{"formula": "B2 RhZn", "xc": "r2SCAN meta-GGA", "lattice constant a [Å]": 2.9857, "measured": "a = 3.009 Å (X-ray diffraction)"}
{"formula": "Ca-doped SrHfO3 perovskite (6 Ca replacing Sr per 8 f.u.)", "case": "unstressed P21/m structure, one quasi-random configuration, a ≤ b ≤ c in pseudocubic notation", "xc": "r²SCAN+rVV10", "remark": "not checked against measurements", "lattice constant a [Å]": 3.997, "lattice constant b [Å]": 4.003, "lattice constant c [Å]": 4.010, "volume per formula unit [Å³]": 64.15, "mean bond angle at the anions that join octahedra [degrees]": 148.6, "largest deviation of a cell angle from 90° [degrees]": 1.4}